{"formula": "TiV3O8", "sg": "Pm", "xc": "DFT-PBEsol", "density of states within about 0.4 eV of the Fermi level [states/eV per atom]": 0.352, "spin polarisation near the Fermi level [%]": 73.82, "largest spin moment on one atom [μB]": 0.842}
{"formula": "γ′-tetracobalt nitride", "experiment": "Co4N (Pm-3m): ordered moment 1.48 μB (film, for Co, 300 K, XMCD)", "xc": "rMS-RPBEl", "density of states within about 0.4 eV of the Fermi level [states/eV per atom]": 0.901, "spin polarisation near the Fermi level [%]": -72.81, "largest spin moment on one atom [μB]": 2.047}
{"formula": "tetragonal Sn4AuPd15", "sg": "P4/mmm", "case": "neutral Pd vacancy (V_Pd) (site 1 of 6), 40-atom cell", "xc": "r2SCAN+SOC", "density of states within about 0.4 eV of the Fermi level [states/eV per atom]": 0.514}
{"formula": "Hf4NiSn", "sg": "P4/mcc", "case": "Ge substituting for Sn, 1 in 4", "xc": "DFT (r2SCAN)", "density of states within about 0.4 eV of the Fermi level [states/eV per atom]": 0.945}
{"formula": "orthorhombic ZnPdAgMg", "sg": "Pmmm", "xc": "DFT-PBEsol", "density of states within about 0.4 eV of the Fermi level [states/eV per atom]": 0.348}
{"formula": "cubic silver arsenate", "sg": "P-43n", "case": "Al on the Ag site (Al_Ag), 8.33% Al", "xc": "DFT-PBEsol", "density of states within about 0.4 eV of the Fermi level [states/eV per atom]": 0.064}
{"formula": "orthorhombic Cu3SbS4", "sg": "Pmn2_1", "case": "Sc on the Cu site (Sc_Cu) (site 2 of 2), 1 in 12", "xc": "DFT (r2SCAN)", "density of states within about 0.4 eV of the Fermi level [states/eV per atom]": 0.302}
{"formula": "cubic PdFe4Nb", "sg": "F-43m", "case": "neutral Fe antisite on the Pd site (Fe_Pd), 24-atom cell", "xc": "hybrid DFT (HSE06)", "density of states within about 0.4 eV of the Fermi level [states/eV per atom]": 0.555, "spin polarisation near the Fermi level [%]": -33.20, "net spin moment of the cell [μB]": 42.99, "largest spin moment on one atom [μB]": 3.433}
{"formula": "Y4As3Te", "sg": "Pmmm", "case": "I substituting for Te, 1 in 4", "xc": "DFT-PBEsol", "density of states within about 0.4 eV of the Fermi level [states/eV per atom]": 0.265}
{"formula": "tetragonal Pd5YSi", "sg": "P4/mmm", "case": "Ni on the Pd site (Ni_Pd) (12-fold site), 1 in 20", "xc": "DFT (r2SCAN)", "density of states within about 0.4 eV of the Fermi level [states/eV per atom]": 0.177}
{"formula": "trigonal Sn2ScBa3O9", "sg": "P-3m1", "case": "Ge on the Sn site (Ge_Sn), 1 in 6", "xc": "DFT-PBEsol", "density of states within about 0.4 eV of the Fermi level [states/eV per atom]": 0.588}
{"formula": "hexagonal Ta4B3Sn", "sg": "P6_3/mmc", "xc": "DFT (LDA)", "density of states within about 0.4 eV of the Fermi level [states/eV per atom]": 0.264}
{"formula": "orthorhombic Cu3AsS2Se2", "sg": "Fmm2", "case": "Sb on the As site (Sb_As), 1 in 4", "xc": "r2SCAN+rVV10+SOC", "density of states within about 0.4 eV of the Fermi level [states/eV per atom]": 0.286}
{"formula": "cubic AlAu2Hf", "sg": "Fm-3m", "case": "Pt on the Au site (Pt_Au), 1 in 16", "xc": "DFT-PBEsol", "remark": "doubtful", "density of states within about 0.4 eV of the Fermi level [states/eV per atom]": 0.276}
{"formula": "Al8C3N4", "sg": "R-3m", "case": "Mn substituting for Al (next to 1 C and 3 N), 1 in 24", "xc": "optPBE-vdW", "density of states within about 0.4 eV of the Fermi level [states/eV per atom]": 0.129, "spin polarisation near the Fermi level [%]": 51.63, "largest spin moment on one atom [μB]": 3.402}
{"formula": "orthorhombic Sc8AsPS4", "sg": "Amm2", "xc": "DFT (r2SCAN)", "density of states within about 0.4 eV of the Fermi level [states/eV per atom]": 0.551}